Computed values

When Zn3P2S8 (P-4n2) is measured, a = 7.823, c = 9.053 Å (diffraction). Within HSEsol, Zn₃P₂S₈ in P-4n2 is found to have a cell parameter a of 7.772 Å and a lattice parameter c of 9.014 Å. Measurements on NiSi (Pnma) find a Young's modulus of 132 GPa (average in polycrystalline thin film). orthorhombic NiSi in Pnma was studied in DFT (r2SCAN), where its shear modulus of a randomly oriented polycrystal equals 92.0 GPa, its effective isotropic Young modulus Y equals 236 GPa, its Poisson's ratio of a randomly oriented polycrystal equals 0.283, its elastic tensor component C11 equals 299 GPa, its elastic tensor component C12 equals 175 GPa and its elastic tensor component C13 equals 97.1 GPa. Measurements on BaCuSF (P4/nmm) find a band gap of 3.2 eV (optical measurement). BaCuSF in P4/nmm was studied in MS2, where its computed smallest direct gap equals 1.74 eV. As measured, InTaO4 (P2/c) has a bulk modulus of 179 GPa (powder, X-ray diffraction under pressure). Within rev-vdW-DF2, wolframite InTaO₄ is found to have an incompressibility of 175 GPa. NaMnF3 in Pnma was studied in SCAN, where its E_f equals -2.92 eV per atom. In the lab, AlTi4N3 (P63/mmc) shows a bulk modulus of 216 GPa (powder, synchrotron X-ray diffraction in a diamond anvil cell to 55 GPa). AlTi4N3 in P63/mmc was studied in MS2, where its incompressibility equals 214 GPa. MnSn₂ in I4/mcm was studied in BLYP (remark: in its own antiferromagnetic order), where its net magnetic moment μ equals 0.00 μB per atom. columbite NiNb₂O₆ was studied in revTPSS, where its Ni spin moment equals 1.56 μB. When InP (F-43m) is measured, the bulk modulus is 71 GPa (from measured elastic constants). Within BLYP, zinc-blende InP in F-43m is found to have an incompressibility of 49 GPa. Within LAK, Td-WTe₂ is found to have an average volume per atom of 29.0 Å^3/atom. When LaRhO3 (Pnma) is measured, the band gap is 1.35 eV. Within B3LYP, LaRhO₃ in Pnma is found to have a computed smallest direct gap of 2.42 eV. L12 PdAu3 in Pm-3m was studied in RPBE, where its cell parameter a equals 4.140 Å. Within DFT-PBEsol, filled skutterudite CeOs₄P₁₂ is found to have a shear modulus of a randomly oriented polycrystal of 124 GPa, an effective isotropic Young modulus Y of 307 GPa, a Poisson's ratio of a randomly oriented polycrystal of 0.233, an elastic tensor component C11 of 364 GPa, an elastic tensor component C12 of 105 GPa and an elastic tensor component C13 of 105 GPa. In experiments on SrIn2As2 (P63/mmc), a = 4.215, c = 18.067 Å (hexagonal). Within hybrid DFT (HSE06), SrIn₂As₂ in P6₃/mmc is found to have a cell parameter a of 4.248 Å and a lattice parameter c of 18.229 Å. In experiments on AgGaS2 (I-42d), the static permittivity is 8.41 (average over crystal directions). chalcopyrite AgGaS₂ in I-42d was studied in r2SCAN+rVV10, where its total (electronic + ionic) dielectric constant equals 8.9. Within vdW-DF3-opt2, hexagonal La2O3 in P-3m1 is found to have a shear modulus of a randomly oriented polycrystal of 44.0 GPa, an effective isotropic Young modulus Y of 118 GPa, a Poisson's ratio of a randomly oriented polycrystal of 0.338, an elastic tensor component C11 of 210 GPa, an elastic tensor component C12 of 126 GPa and an elastic tensor component C13 of 84.5 GPa.